DFT results

- boron subarsenide (B6As): DD-r²SCANH with spin-orbit coupling calculated band gap E_g 3.56 eV; vs observed: band gap = 3.47 eV (0 K, photoluminescence at 8-294 K)
- MgHgSn2P4 (I-4), interstitial Co: the study of a defect in DD-RSH-CAM (with r²SCAN+rVV10's lattice and size correction) min(E_T − E_V, E_C − E_T) for the deepest defect level in DD-RSH-CAM 0.02 eV